HSE06 hybrid DFT run on Li₂HgSiSe₂Te₂ in Fmm2, sheared by +1.2% between the [010] and [100] axes finished: theoretical energy band gap = 1.36 eV
HSE06 hybrid DFT run on InAlO2 in Pna21 finished: theoretical energy band gap = 2.06 eV
GW (G0W0 from HSE06) run on Na₂Mg₂PSb in P4mm finished: theoretical energy band gap = 1.95 eV
HSE06 hybrid DFT run on LaScO₃ in P-6m2, lattice parameters set to LaYO₃ values finished: theoretical energy band gap = 2.89 eV; vs measured: unstrained LaScO3 (Pnma): band gap 6.0 eV (onset of optical conductivity)
RS-DDH run on ScSbO₄ in Cmmm, +1.6% axial strain in the [010] direction finished: theoretical energy band gap = 3.90 eV
HSE06 hybrid DFT run on SnSi₄Ge₂C in Pm, under biaxial strain of +1% in the (001) plane finished: theoretical energy band gap = 0.00 eV
HSE06 hybrid DFT run on Cr3Si-type V₃Pt, under biaxial strain of +0.8% in the (001) plane finished: theoretical energy band gap = 0.00 eV; vs measured: unstrained V3Pt (A15, Pm-3n): band gap 0 eV (a metal, no gap)
r2SCAN+SOC run on BaMgAuGa₂ in Imm2 finished: theoretical energy band gap = 0.00 eV
HSE06+D3 run on AuBO₂ in C2/c finished: theoretical energy band gap = 3.10 eV
MS1 run on Ta₃N₂S in P6₃/mmc finished: theoretical energy band gap = 0.00 eV
GGA-PBEsol run on CsRbLi₂HfSe₄ in P2 finished: theoretical energy band gap = 2.53 eV
SOGGA11-X run on RaSnF₆ in R-3 finished: theoretical energy band gap = 9.96 eV
PBEsol+DMFT run on TiTaNbIr in F-43m, under biaxial strain of -1% in the (001) plane finished: theoretical energy band gap = 0.00 eV
DD-r2SCANH run on InCdBiBr₂Cl₄ in C2 finished: theoretical energy band gap = 4.82 eV
r2SCAN meta-GGA run on SrPb₂S₃ in P-3m1 finished: theoretical energy band gap = 1.52 eV
mBEEF run on AcCuTeO6 in P312, +2.4% shear strain between [11-20] and [0001] finished: theoretical energy band gap = 1.09 eV
r2SCAN50 run on Ba₃In₂O₆ in I4/mmm, -1% axial strain in the [110] direction finished: theoretical energy band gap = 5.17 eV; vs measured: unstrained Ba3In2O6 (tetragonal, I4/mmm): band gap 2.8 eV (powder)
GGA-PBEsol run on La₂ScZrP₄ in P2/m, lattice parameters set to Y₂ScZrP₄ values finished: theoretical energy band gap = 0.00 eV
HSE06 hybrid DFT run on CoSb2-type IrN₂, under biaxial strain of +1.2% in the (010) plane finished: theoretical energy band gap = 1.07 eV
HSE06+D3(BJ) run on InNH₂ in P3m1 finished: theoretical energy band gap = 3.11 eV
r2SCAN meta-GGA run on NbIrCo₂ in P4/mmm, under biaxial strain of -0.8% in the (110) plane finished: theoretical energy band gap = 0.00 eV
HSE06 hybrid DFT run on SrMgCdAs₂O₈ in R3 finished: theoretical energy band gap = 4.52 eV
DFT-LDA run on GaSb₃STe₅ in R3m, under 4 GPa pressure finished: theoretical energy band gap = 0.00 eV
r2SCAN meta-GGA run on LiAgAlGaS4 in I-4 finished: theoretical energy band gap = 2.26 eV